DFT results

Compound	Symmetry	Case	Method	Result	measured
Ge2CO2	I-4m2	sheet, 3 layers	HSE06@PBE	electron affinity χ 5.6 eV	-
α-PdBi2	C2/m	(010)-oriented surface, 8.5 Å film	DFT-PBE	work function φ 4.3 eV	-
InKS2	R-3m	(11-20)-oriented surface, 3.9 Å film	DFT-PBE	surface energy σ 0.1 J m⁻²	-
Ca2PI	R-3m	-	DFT-r2SCAN	volume per atom 30 Å3/atom	volume 29.75 Å³/atom (diffraction)